Computed values

As₂Cl₁₂Cs₄Mg in R3̄m, no. 166 / PBEsol / theoretical band gap Eg 3.09 eV
Al₄N₃Sb in P3m1, no. 156 / vdW-DF-cx / theoretical band gap Eg 0.00 eV
ordered GaSe₀.₅S₀.₅, two-dimensional (2D) nanosheet / HSE06@PBE / theoretical band gap Eg 3.18 eV
titania-II, +2% (100) biaxial strain, out-of-plane dimension fixed / LDA / theoretical band gap Eg 2.44 eV; vs measured: TiO2 (Pbcn): band gap = 3.18 eV (powder, nanostructure, valence-loss EELS and UV-VIS diffuse reflectance)
ordered W₀.₅Mo₀.₅SSe in P6̄m2, no. 187, +0.5% (0001) biaxial strain / GW (G0W0 from PBE) / theoretical band gap Eg 1.22 eV; vs measured: W0.5Mo0.5SSe (alloy, P63/mmc): optical gap = 1.74 eV (nanostructure, UV-Vis absorbance)
CGeMn₂Y in Cmcm, no. 63, ferromagnetic (100) planes stacked antiferromagnetically / optB86b-vdW / theoretical band gap Eg 0.00 eV
ordered PbZr₀.₅Ti₀.₅O₃ in P4/mmm, no. 123 / HSEsol / theoretical band gap Eg 2.87 eV
wurtzite copper iodide in P6₃mc, no. 186 / HSE06 / theoretical band gap Eg 2.71 eV; vs measured: CuI (F-43m): band gap = 3.0 eV